formula  symmetry  case  experiment  functional  remark  result
CdHg3S4  P-43m  +1.5% biaxial strain in the (110) plane  -  Stillinger-Weber (force field)  -  average volume per atom 25 A^3/atom
UIr2  Fd-3m  -  -  PBEsol+D3(BJ)  -  near-Fermi-level density of states (DOS, window half-width ≈ 0.2 eV) 1.559 states/eV per atom; spin polarization near the Fermi level 35.72 %; Hill-averaged shear modulus G_H 115.5 GPa; polycrystalline Young's modulus (Hill) 304.5 GPa; second-order elastic constant C11 401.1 GPa; second-order elastic constant C12 218.2 GPa
cubic BeZn3S4  P-43m  -  -  PBEsol  without LO-TO splitting  top zone-centre optical mode 507 cm^-1
orthorhombic Cs2MgCoAg2S4  C222  -  -  HSE06  -  volumetric mass density 4.176 g/cc; mean nearest-neighbour (NN) spacing 2.625 Å; a 6.134 Å; lattice constant b 14.22 Å; c-axis length 6.319 Å; average distance from the Co site to its 4 nearest neighbors 2.375 Å
monoclinic PtAg2Au2  Cm  -  -  HSE06  -  computed bandgap 0.0 eV
rhombohedral BiVO3  R3c  -  -  PBEsol  -  average volume per atom 12 A^3/atom
SiC  P3m1  -  SiC (3C (zinc blende), F-43m): highest zone-centre phonon = 797.5 cm⁻¹ (292 K, FTIR reflectance)  PBEsol  without LO-TO splitting  top zone-centre optical mode 922 cm^-1
NiAs-type AuSn  -  -  formation enthalpy = -30.5 kJ/mol (at 273 K, by metal solution calorimetry)  HSE06  -  E_f -0.1 eV atom⁻¹
CaFeSb2O6  R3  -  -  OFR2  -  net magnetic moment μ 0.4 μ_B/atom
rhombohedral Nb2V3Fe  R-3m  biaxially strained by +0.8% in the (0001) plane  -  r2SCAN  -  near-Fermi-level density of states (DOS, window half-width ≈ 0.2 eV) 0.818 states/eV per atom; strain-induced change in total energy 1.314 meV atom⁻¹; half-trace of the in-plane stress tensor (compression negative) 2.039 GPa
tetragonal BaMnNiP2  I-4m2  sheared by +4.5% between the [001] and [100] axes  -  vdW-DF2  -  near-Fermi-level density of states (DOS, window half-width ≈ 0.2 eV) 0.667 states/eV per atom; strain-induced change in total energy 4.512 meV atom⁻¹; shear stress τ 1.611 GPa
cubic NiZn7  Fm-3m  under biaxial strain of -3.6% in the (111) plane, other dimensions fixed  -  PBEsol  -  near-Fermi-level density of states (DOS, window half-width ≈ 0.2 eV) 0.246 states/eV per atom; strain-induced change in total energy 35.02 meV atom⁻¹; half-trace of the in-plane stress tensor (compression negative) -12.54 GPa
rhombohedral BaCu4As2  R-3m  biaxially strained by -1.6% in the (0001) plane  unstrained BaCu4As2 (R-3m): volume = 18.09 Å³/atom (diffraction)  r2SCAN  -  average volume per atom 18 A^3/atom
rhombohedral Ba4HfSn2RuO12  R-3m  -  -  HSE06  -  highest spin moment of any atom 1.558 Bohr magnetons
Ge2SiC  R3m  -  -  HSE06  -  computed bandgap 0.0 eV
tetragonal ZrPt5Cu2  I4/mmm  -  -  SevenNet-l3i5 (machine-learned potential)  -  average volume per atom 15 A^3/atom
Bi4Te4SeS  P2/m  -0.75% uniaxial strain along [010]  -  GFN1-xTB (tight binding)  doubtful: it relaxed to a cell whose proportions differ from the given one's by over 8%  strain-induced change in total energy 0.166 meV atom⁻¹; applied uniaxial stress (σ > 0 for tension) -0.247 GPa
trigonal Sn5SSe5Te4  P3m1  biaxially strained by -2% in the (0001) plane  -  r²SCAN+D3(BJ)  -  (0001) out-of-plane strain 1.754 %
PuTe  Pm-3m  -  -  SevenNet-0 (machine-learned potential)  -  longitudinal sound speed in the polycrystalline material 2.651 km/s; polycrystalline transverse sound velocity 1.024 km/s; Debye temperature from elastic constants 114.5 K
tetragonal VAu5Ag2  I4/mmm  -  -  SevenNet-0 (machine-learned potential)  -  E_f 0.0 eV atom⁻¹
cubic CrCd3  Pm-3m  -  -  LDA  not the ground state; doubtful: it includes the strain energy of another functional's geometry  E_f 0.4 eV atom⁻¹
cubic NbCo4Al  F-43m  -  -  HSE06  -  Poisson's ratio (Hill) 0.331; longitudinal sound speed in the polycrystalline material 6.599 km/s; polycrystalline transverse sound velocity 3.313 km/s; Debye temperature from elastic constants 487.2 K
tetragonal MoCo2Ti  I-4m2  10 GPa  -  r²SCAN-L  -  near-Fermi-level density of states (DOS, window half-width ≈ 0.2 eV) 1.005 states/eV per atom; mean magnitude of the group velocity on the Fermi surface 2.606 10⁵ m/s
Ag3LaZr2  P4/mmm  -  -  r2SCAN  -  near-Fermi-level density of states (DOS, window half-width ≈ 0.2 eV) 1.090 states/eV per atom
monoclinic C7H8Cl2O4  C2  2 GPa  -  rev-vdW-DF2  doubtful  reciprocal of the direction-averaged inverse hole effective mass 8.129 m_e
rhombohedral PtAs2O2  R-3m  -  -  vdW-DF3-opt2  -  average volume per atom 16 A^3/atom
V10Fe  C2/m  -  -  HSE06  -  near-Fermi-level density of states (DOS, window half-width ≈ 0.4 eV) 0.846 states/eV per atom
ZrRuSi  Pnma  on the lattice of TiRuSi  -  BEEF-vdW  -  near-Fermi-level density of states (DOS, window half-width ≈ 0.4 eV) 0.534 states/eV per atom
tetragonal TiRhCo2  P4/mmm  -  -  LDA  -  near-Fermi-level density of states (DOS, window half-width ≈ 0.2 eV) 1.317 states/eV per atom; mean magnitude of the group velocity on the Fermi surface 2.655 10⁵ m/s
thortveitite-type In2Si2O7  -  ε_[001] = -0.8%, uniaxial  -  HSE06  -  computed bandgap 4.7 eV
tetragonal Fe3Pt2Pd3  P-4m2  lattice parameters set to Fe3Pt2Ni3 values  -  PBEsol  -  near-Fermi-level density of states (DOS, window half-width ≈ 0.2 eV) 0.939 states/eV per atom; spin polarization near the Fermi level -24.99 %; highest spin moment of any atom 2.692 Bohr magnetons
orthorhombic ZrTiSiGe  Pmmm  -  -  LDA  -  computed bandgap 0.0 eV